Ho4Fe5Si3 in P4mm was studied in DFT (PBE), where its volume equals 17.5 Å³ per atom. Within MACE-MPA-0 (machine-learned potential), In4Al2N3Sb3 in P3m1 (remark: doubtful: it relaxed to a cell whose proportions differ from the given one's by over 8%) is found to have a volume of 23.0 Å³ per atom. Within PET-OMat-S+D3(BJ) (machine-learned potential), C22H12N2O2S in P-1 (at 2 gigapascals) is found to have a volume of 8.7 Å³ per atom. When C22H12N2O2S (P-1) at ambient pressure is measured, the volume is 10.21 Å³/atom (173 K, diffraction). Mg3LiAg2 in P4/mmm was studied in DFT (PBEsol), where its volume equals 18.2 Å³ per atom. Within HSE06 hybrid DFT, Hg2MgZnSe4 in Fmm2 is found to have a volume of 27.0 Å³ per atom. Within r²SCAN+rVV10, Re2Se3Te in P3m1 is found to have a volume of 22.0 Å³ per atom. Within TM, SrPtCu4 in P-6m2 is found to have a volume of 15.9 Å³ per atom. Within HSE06 hybrid DFT, CoNi2Sb8 in P-1 is found to have a volume of 21.9 Å³ per atom. Within DFT (PBEsol), AuCd4 in I4/m is found to have a volume of 19.4 Å³ per atom. moganite (silica) in C2/c (+1.6% equibiaxial strain in (010)) was studied in DFT (PBEsol), where its volume equals 13.5 Å³ per atom. In the lab, unstrained SiO2 (C2/c) shows a volume of 12.67 Å³/atom (298 K, diffraction). Within r²SCAN+D3(BJ), C22H14N2 in P21/c (at 4 gigapascals) is found to have a volume of 7.8 Å³ per atom. Experimentally, C22H14N2 (P21/c) at ambient pressure has a volume of 9.59 Å³/atom (293 K, diffraction). Within r2SCAN meta-GGA, Zr5GaSn2 in I4/mcm is found to have a volume of 21.6 Å³ per atom. Hf3Nb3Ge2Si in P-62m was studied in DFT-LDA, where its volume equals 17.4 Å³ per atom. Within r2SCAN meta-GGA, D03-ordered triiron aluminide (+1% equibiaxial strain in (111)) (remark: doubtful) is found to have a volume of 12.3 Å³ per atom. Nb5Te2 in I4/mmm was studied in rev-vdW-DF2, where its volume equals 20.9 Å³ per atom. BeCdHg4Zn2Te8 in Cm (at 1 gigapascals) was studied in PET-OMat-S (machine-learned potential), where its volume equals 32.2 Å³ per atom. Rh4Ni in R-3m was studied in DFT (PBEsol), where its volume equals 13.0 Å³ per atom. Within r2SCAN meta-GGA, FeNi2Co2Pt4 in Cm is found to have a volume of 13.2 Å³ per atom. Within DFT (PBEsol), CaPdAuGa2 in I-4m2 (at 2.5 gigapascals) is found to have a volume of 18.6 Å³ per atom. CaLa3Se4 in Cmmm was studied in HSE06 hybrid DFT, where its volume equals 27.6 Å³ per atom. Within r2SCAN meta-GGA, Cr3Co in Pm-3n (remark: doubtful) is found to have a volume of 11.2 Å³ per atom. Within r2SCAN meta-GGA, Ag2HfWO6 in R3 is found to have a volume of 13.6 Å³ per atom. Within r2SCAN meta-GGA, Mg2CdZnS4 in P3m1 (+1.2% equibiaxial strain in (0001)) is found to have a volume of 22.8 Å³ per atom. In4B3P6Sb in R3m was studied in PET-OMat-S (machine-learned potential), where its volume equals 20.8 Å³ per atom.